First-principles data

Crystal & Symmetry & Case & experiment & Functional & Remark & Result \\
\hline
ordered Cd$_{0.5}$Zn$_{0.5}$Se$_{0.375}$Te$_{0.625}$ & No. 6 & - & - & MACE-MPA-0 (machine-learned potential) & - & compression modulus 42 GPa \\
fluorite CdF$_2$ & - & - & band gap 8.0 eV (cubic fluorite) & rSCAN & - & theoretical band-gap energy 3.76 eV \\
Fe(111) slab & No. 225 & 3.9 Å thick layer & Fe (bcc, Im-3m): work function 4.81 eV (single crystal, (111) face, photoemission) & PBEsol & doubtful & work function 5.24 eV \\
vacancy-ordered double perovskite Cs$_2$GeCl$_6$ & - & - & - & PBEsol0 & - & theoretical HOMO-LUMO energy gap ΔE$_{HL}$ 4.263 eV \\
ordered In$_{0.5}$Sc$_{0.25}$Al$_{0.25}$N & No. 10 & - & - & revPBE & - & effective mass of electrons 0.14 m₀ \\
MnCdCl$_4$ & - & ultrathin sheet & - & HSE06 & - & EA 3.40 eV \\
ordered Ta$_{0.5}$Nb$_{0.5}$As$_{0.5}$P$_{0.5}$ & No. 44 & neutral tantalum on the niobium site (Ta$_{Nb}$), 36 atoms per supercell & - & PBE & - & average outward displacement of the defect's nearest neighbors 0.000 Å; max. displacement of host atoms 0.004 Å \\
rhombohedral MoB$_2$(11$\bar{2}$0) slab & - & 7.5 Å thick layer & bulk MoB2 (hexagonal, P6/mmm): band gap 0 eV (metallic, no gap) & PBE & - & theoretical band-gap energy 0.00 eV \\
Si$_6$GeC$_5$ & No. 157 & bismuth substitutional on silicon (Bi$_{Si}$) (site 2 of 3), 5.56% Bi substitution & - & SCAN & - & total spin moment per cell 0.926 Bohr magnetons; highest spin moment of any atom 0.153 Bohr magnetons \\
ordered PbSe$_{0.5}$Te$_{0.5}$(001) slab & No. 2 & 7.3 Å thick layer & bulk PbSe0.5Te0.5 (alloy, Fm-3m): band gap 0.3 eV (300 K, optical gap) & HSE06@PBE & - & theoretical band-gap energy 0.67 eV \\
LiMgN & Pnma & neutral Li vacancy, 24-atom cell & - & r2SCAN & - & total spin moment per cell 0.917 Bohr magnetons; highest spin moment of any atom 0.135 Bohr magnetons \\
HfTi$_3$CN$_3$ & No. 123 & fluorine substitutional on nitrogen (F$_{N}$) (next to 6 Ti), 1/12 substitution & - & LDA & doubtful: it includes the strain energy of another functional's geometry & substitutional energy -0.98 eV \\
ordered Hf$_{0.5}$Zr$_{0.5}$Se$_2$ & No. 12 & ultrathin sheet, 2-layer slab & - & PBE+D3(BJ) & - & VBM depth below vacuum 5.46 eV \\
ZrSi2 & Cmcm & (110) surface, 3.6 Å film & ZrSi2 (Cmcm): work function 3.9 eV (approximate mid-value of reported values) & LDA & - & work function 3.38 eV \\
Cd5HgS3Te3 & P3m1 & - & - & RPBE & doubtful: it includes the strain energy of another functional's geometry & formation energy from the elements -0.41 eV atom⁻¹ \\
PbSiCS & No. 160 & ultrathin sheet, 2-layer slab & - & HSEsol & - & theoretical minimum direct band gap 0.774 eV \\
BiTl$_2$SbSe$_4$(010) slab & No. 12 & 8.4 Å thick layer & - & PBEsol & - & EA 3.60 eV \\
ordered Sn$_{0.5}$Ge$_2$Si$_{0.5}$N$_4$ & No. 6 & neutral interstitial hydrogen atom (H$_{i}$), 28 atoms per supercell & - & PBEsol & - & max. displacement of host atoms 0.840 Å \\
r-BN & No. 160 & ultrathin sheet, 3-layer slab & BN (hexagonal (layered), P63/mmc): smallest direct gap 6.42 eV (film, 300 K, photocurrent excitation spectroscopy) & PBEsol & - & theoretical minimum direct band gap 4.313 eV \\
CrB-type SrSi & Cmcm & (001) surface, 6.1 Å film & - & PBE & - & mean distance to the closest neighbouring atom 2.818 Å; film thickness measured between the outermost atomic centers 4.441 Å; minimum atomic pair distance r$_{min}$ 2.377 Å \\
In3Al2N5 & Cm & - & - & PBEsol & - & average distance between Al and its 4 nearest neighbours 1.922 Å \\
CuPt-ordered GaAlAs2 & R3m & Te substituting for As (next to 1 Al and 3 Ga), 1 in 14 & - & PET-OMat-S (machine-learned potential) & - & substitutional energy 0.40 eV \\
ordered Sr$_{0.5}$Ca$_{0.5}$Mg$_2$ & No. 186 & - & - & PBEsol & - & crystal density 2.146 g cm⁻³; mean distance to the closest neighbouring atom 3.286 Å; unit cell dimension a 6.309 Å; unit-cell edge length c 10.10 Å; average distance between Sr and its 16 nearest neighbours 3.714 Å; average distance between Ca and its 16 nearest neighbours 3.713 Å \\
BaSrAl8 & C2/m & Zn substituting for Al (site 3 of 3), 1 in 24 & - & SCAN & doubtful: it includes the strain energy of another functional's geometry & substitutional energy -0.19 eV \\
CdHg3Se2Te2 & Cmm2 & - & - & PBE & - & formation energy from the elements -0.26 eV atom⁻¹ \\
GeSi$_5$ & No. 156 & neutral silicon monovacancy (V$_{Si}$) (site 7 of 10), 36 atoms per supercell & - & r2SCAN & - & theoretical HOMO-LUMO energy gap ΔE$_{HL}$ 0.000 eV \\
RuHfBa$_2$O$_6$ & No. 123 & fluorine substitutional on oxygen (F$_{O}$) (next to 2 Ru), 8.33% F substitution & - & r2SCAN & not the ground state & DOS near E$_F$ (about ±0.4 eV) 0.184 states/eV per atom \\
ordered W$_{0.5}$Mo$_{0.5}$S$_2$ & No. 59 & ultrathin sheet, number of layers: 1 & - & HSE06@PBE & - & VBM depth below vacuum 5.98 eV \\
ordered Sn$_{0.25}$Ge$_{0.5}$Si$_{0.25}$O$_2$ & No. 47 & neutral tin on the germanium site (Sn$_{Ge}$) (site 2 of 2), 36 atoms per supercell & - & PBE & - & average outward displacement of the defect's nearest neighbors 0.106 Å; max. displacement of host atoms 0.138 Å \\
ordered Mg$_{0.5}$Cd$_{0.25}$Zn$_{0.25}$O(11$\bar{2}$0) slab & No. 156 & 8.3 Å thick layer & - & r2SCAN & - & E$_{surf}$ 1.15 J/m^2 \\
double perovskite MoZnBa$_2$O$_6$(110) slab & - & 11.6 Å thick layer & - & PBE & - & VBM depth below vacuum 5.45 eV \\
Hf$_2$CSi & No. 31 & bismuth substitutional on silicon (Bi$_{Si}$), 1/8 substitution & - & PET-OMat-S (machine-learned potential) & - & substitutional energy 0.98 eV \\